First-principles data

Compound  Space group  System  lab value  Method  Remark  Result
wurtzite ZnO with Cd on 25% of the cation sites  -  (0001) film at -2% biaxial strain, one quasi-random Zn36Cd12O48 cell  -  DFT (PBEsol)  not checked against measurements  cell parameter a 3.254 angstrom; unit-cell parameter c 5.444 angstrom
L12 ZrIr₃  Pm-3m  -  a = 3.94 Å (diffraction)  RPBE  -  unit-cell edge length a 3.996 angstrom